{"compound": "Ca2Co", "space_group": "No. 12", "method": "r2SCAN+rVV10", "calcium 3d density of states at the Fermi energy per eV per calcium atom": 0.48, "cobalt 3d density of states at the Fermi energy per eV per cobalt atom": 0.67}
{"compound": "Cu2AgZn2", "space_group": "C2/m", "method": "r2SCAN", "bare plasma frequency ω_pl [eV]": 8.90, "root-mean-square Fermi velocity [×10⁵ m/s]": 13.1, "ρ_0λ product [×10⁻¹⁶ Ω m²]": 8.29, "minimum plasma energy ħω_p [eV]": 7.97, "max. plasma freq. [eV]": 9.60, "ρ_0λ along the best axis [×10⁻¹⁶ Ω m²]": 7.37}
{"compound": "S2Se2TaTl3", "space_group": "No. 42", "method": "r2SCAN+rVV10", "energy offset between the first and second valence bands [eV]": 0.39}
{"compound": "Cs2Cu2Te4Th", "space_group": "No. 12", "method": "r2SCAN+rVV10", "minimum copper–tellurium bond distance d_min [angstrom]": 2.62, "minimum thorium–tellurium bond distance d_min [angstrom]": 3.10, "minimum cesium–tellurium bond distance d_min [angstrom]": 3.72}
{"compound": "tetragonal tungsten bronze K2LaO15Ta5", "method": "r2SCAN", "bulk modulus B [GPa]": 182}
{"compound": "Hg2IRb", "space_group": "No. 63", "method": "r2SCAN+rVV10", "shortest Hg–Hg bond length [angstrom]": 3.28, "minimum rubidium–iodine bond distance d_min [angstrom]": 3.57}
{"compound": "Al2Se3", "space_group": "No. 9", "method": "r2SCAN+rVV10", "average QTAIM atomic volume of Al [Å³]": 6.4, "average QTAIM atomic volume of Se [Å³]": 36.9}
{"compound": "Ce2La3N6Pu", "space_group": "No. 12", "method": "r2SCAN", "ρλ along the worst axis [×10⁻¹⁶ Ω m²]": 37.4, "degree of spin polarization of the current [%]": -56}
{"compound": "Sc2Mg2Ag2AuZn", "space_group": "P-4m2", "method": "r2SCAN", "ΔH_f [eV per atom]": -0.4}
{"compound": "La4Sb3", "space_group": "I-43d", "method": "r2SCAN+rVV10", "volume per atom [Å3/atom]": 32, "experiment": "volume 31.89 Å³/atom (diffraction)"}
{"compound": "Mo2O8PrTl", "space_group": "No. 126", "method": "r2SCAN shifted to the HSE06 gap", "refractive index n (λ → ∞)": 2.08, "clamped-ion dielectric permittivity ε(∞)": 4.35, "optical constant n at 589 nm": 2.14, "long-wavelength Δn": 0.034, "birefringence value (Δn) at λ = 589 nm": 0.040, "Abbe coefficient": 26}
{"compound": "Fe9Sc2Y", "space_group": "No. 166", "method": "r2SCAN", "number of electrons in occupied 4d states per Y atom": 2.4, "centroid of the occupied Y 4d PDOS (E_F = 0) [eV]": -2.22, "number of electrons in occupied 3d states per Sc atom": 2.0, "centroid of the occupied Sc 3d PDOS (E_F = 0) [eV]": -1.42, "number of electrons in occupied 3d states per Fe atom": 6.8, "centroid of the occupied Fe 3d PDOS (E_F = 0) [eV]": -2.18}
{"compound": "BaMo2O2(P2O7)2", "space_group": "P21/c", "method": "r2SCAN+U", "modulus of rigidity (G) [GPa]": 35.6, "E-modulus [GPa]": 92.1, "Poisson's ratio": 0.29, "ρ [g/cc]": 3.85, "B [GPa]": 71.3, "universal elastic anisotropy index": 0.91}
{"compound": "Pb3Yb", "space_group": "No. 221", "method": "r2SCAN", "real part of the dielectric function at 633 nm": -30, "imaginary part of the dielectric constant at a wavelength of 633 nm": 19}
{"compound": "CuO6SeZn2", "space_group": "No. 15", "method": "r2SCAN+U", "average Bader charge of Cu [e]": 1.25, "average Bader charge of Zn [e]": 1.38, "average Bader charge of Se [e]": 2.90, "average Bader charge of O [e]": -1.15}
{"compound": "Fr2PtSe2", "space_group": "No. 71", "method": "r2SCAN+rVV10", "number of electrons in occupied 5d states per Pt atom": 8.8, "VBM-referenced center of mass of the occupied Pt 5d partial DOS [eV]": -2.67, "number of electrons in occupied 4p states per Se atom": 4.8, "VBM-referenced center of mass of the occupied Se 4p partial DOS [eV]": -2.78}
{"compound": "Ba2Sn3Zn", "space_group": "No. 25", "method": "r2SCAN", "mean imaginary dielectric constant ε₂ due to interband transitions at wavelengths of 800 to 2500 nm": 17}
{"compound": "In2Pd2Sr", "space_group": "No. 12", "method": "r2SCAN", "real part of the dielectric function at 633 nm": -11, "imaginary part of the dielectric constant at a wavelength of 633 nm": 13}
{"compound": "AgBa2I2S2", "space_group": "No. 139", "method": "r2SCAN+rVV10", "computed E_g [eV]": 0.0}
{"compound": "InSb2Ti5", "space_group": "No. 140", "method": "r2SCAN", "optical absorption per unit volume of a small spherical particle in water between 400 and 700 nm [μm²/μm³]": 15, "optical absorption per unit volume of a small spherical particle in water between 700 and 1350 nm [μm²/μm³]": 5.8}
{"compound": "O24P6V3W", "space_group": "No. 1", "method": "r2SCAN+U", "effective valence band density of states (300 K) [per cm³]": 1e+21, "ΔE to next VB (same spin) [eV]": 0.02, "separation of the valence-band edges of the two spin channels [eV]": 1.06}
{"compound": "As2CaO6", "space_group": "No. 162", "method": "HSE06", "computed direct band gap [eV]": 6.02, "computed SOC-corrected band gap [eV]": 5.71}
{"compound": "Se2SnSr", "space_group": "No. 11", "method": "r2SCAN+rVV10", "computed min. direct gap (incl. SOC) [eV]": 0.71}
{"compound": "SSi3Zr5", "space_group": "No. 193", "method": "r2SCAN", "ρλ along the worst axis [×10⁻¹⁶ Ω m²]": 36.9}